Simulation summary

TaNbCN (R3m), (11-20) surface, 9.4 Å film by DFT-PBEsol → WF 3.96 eV
HfZrSnSe5S, sheet by optB88-vdW → alloy formation energy referenced to the corresponding HfZrSnSe$_{6}$ and HfZrSnS$_{6}$ sheets -5.948 meV/atom
WTiN(11$\bar{2}$0) surface (P3m1), 7.5 Å film by PET-MAD-S 1.6 (machine-learned potential) → surface energy σ 3.06 J m-2
WHfN$_{2}$ (P$\bar{6}$m2) by PET-OMAD-S (machine-learned potential) → mean atomic volume 10.8 Å^3/atom
Al$_{3}$Cu$_{2}$, (0001)-cut slab, about 10 Å thick by DFT-PBEsol → electronic DOS in a window of about ±0.2 eV centered on the Fermi energy 0.374 states/eV per atom
Y$_{4}$As$_{2}$S$_{3}$ (P$\bar{6}$m2), La dopant on an Y site ($\mathrm{La_{Y}}$) (10-fold site), 1 in 12 by DFT-PBEsol → substitution energy E$_{sub}$ 0.01 eV
InAuO$_{2}$ (R$\bar{3}$m), N dopant on an O site ($\mathrm{N_{O}}$), 12.5% N by DFT (LDA) → electronic DOS in a window of about ±0.4 eV centered on the Fermi energy 0.372 states/eV per atom
arsenopyrite iron arsenic sulfide by CHGNet 0.3.0 (machine-learned potential) → mean atomic volume 14.5 Å^3/atom [experiment: volume = 14.62 Å³/atom (diffraction)]
ZnMg$_{2}$Si$_{3}$N$_{6}$(010) surface (Cm), 13.8 Å film by DFT-r2SCAN → calculated lowest direct bandgap 1.568 eV
Zr2GeSi3N8 (R-3m) by PET-OMat-S (machine-learned potential) → G$_{VRH}$ 67.12 GPa, polycrystalline Young's modulus (Hill) 183.4 GPa, second-order elastic constant C$_{11}$ 319.9 GPa, second-order elastic constant C$_{12}$ 224.0 GPa, second-order elastic constant C$_{13}$ 135.7 GPa, second-order elastic constant C$_{33}$ 429.2 GPa
ordered CdSe$_{0.5}$Te$_{0.5}$ (R3m) by optB88-vdW (remark: doubtful: it includes the strain energy of another functional's geometry) → heat of formation -0.47 eV per atom
ScFeO3 (R32) by DFT-PBE (remark: not the ground state) → net spin moment 1.00 μB/atom
Zr$_{4}$CN$_{3}$ (C2/m) by DFT-r2SCAN → heat of formation -1.65 eV per atom
TiNbRu2 (P4/mmm), (110) surface, 8.6 Å film by PW91 (remark: doubtful: it includes the strain energy of another functional's geometry) → surface energy σ 2.14 J m-2
NiRuSi$_{2}$ (Pmn2$_{1}$) by PET-OMat-S (machine-learned potential) (remark: without LO-TO splitting) → ω$_{max}$(Γ) 470 cm-1
L12 InAg$_{3}$(111) surface, 9.8 Å film by DFT-PBE → WF 4.35 eV
ordered TaAs$_{0.5}$P$_{0.5}$(11$\bar{2}$0) surface (P$\bar{6}$m2), 8.4 Å film by DFT-PBE → electronic DOS in a window of about ±0.2 eV centered on the Fermi energy 0.461 states/eV per atom
GaS (P63mc), sheet, 3 layers by DFT (LDA) → IP 5.93 eV [experiment: GaS (P63/mmc): ionisation energy = 6.5 eV]
zinc-blende CuCl (F-43m), (110) surface, 9.4 Å film by DFT (LDA) (remark: doubtful: it includes the strain energy of another functional's geometry) → surface energy σ 0.16 J m-2
TiSSe (P6$_{3}$mc), free-standing 2D crystal, 1 layer by DFT-PBEsol → IP 6.17 eV
ordered Ga$_{0.5}$Al$_{0.5}$Sb (Cm), Hg dopant on an Al site ($\mathrm{Hg_{Al}}$), under -1.5% of biaxial strain in the (11-20) plane, 1 in 8 by DFT-PBE (remark: doubtful) → total spin moment m$_{s}$ of the cell 0.153 μB, maximum spin magnetic moment on a single atom 0.013 μB
MoNbTa$_{2}$Ti$_{4}$C$_{8}$ (Pm) by DFT (LDA) → electronic DOS in a window of about ±0.4 eV centered on the Fermi energy 0.333 states/eV per atom
Fe$_{2}$SbAsS$_{2}$(010) surface (P$\bar{1}$), 16.1 Å film by MACE-MPA-0 (machine-learned potential) → surface energy σ 0.91 J m-2
monoclinic lanthanum niobate(010) surface, 11.4 Å film by HSE06@PBE → CBM depth below vacuum 2.37 eV
ScInGa2Se6 (P-3m1), neutral Se vacancy (next to 1 Ga and 3 In), 40-atom cell, from the pure elements by DFT (LDA) (remark: doubtful: it includes the strain energy of another functional's geometry) → energy of formation 1.39 eV
FeB-type HfSi (Pnma) by DFT-PBEsol → heat of formation -0.90 eV per atom [experiment: formation enthalpy = -142 kJ/mol, or -0.737 eV/atom (298 K)]
titanium dioxide, (100)-cut slab, about 9 Å thick, with S for the outermost O by DFT-r2SCAN → CBM depth below vacuum 6.21 eV
CdI2-type hafnium diselenide, free-standing 2D crystal, 4 layers by DFT-PBE → calculated energy band gap 0.35 eV [experiment: bulk HfSe2 (P-3m1): band gap = 1.13 eV]
B1 lithium hydride by r2SCAN+D3(BJ)-ATM → mean atomic volume 7.8 Å^3/atom [experiment: volume = 8.45 Å³/atom (diffraction)]
Cd$_{3}$Zn$_{2}$SSe$_{2}$Te$_{2}$ (Cm) by DFT-PBE → average distance between Zn and its 4 nearest neighbours 2.521 angstrom, average distance between Cd and its 4 nearest neighbours 2.752 angstrom
SnNbS$_{3}$Se (Cm), Sb dopant on a S site ($\mathrm{Sb_{S}}$) (site 5 of 6), 1 in 18 by r2SCAN+D3(BJ) → electronic DOS in a window of about ±0.4 eV centered on the Fermi energy 0.268 states/eV per atom
Ti$_{2}$CuS$_{4}$ (I4$_{1}$/amd), Fe dopant on a Cu site ($\mathrm{Fe_{Cu}}$), 1 in 4 by PET-OMat-S (machine-learned potential) → substitution energy E$_{sub}$ 0.61 eV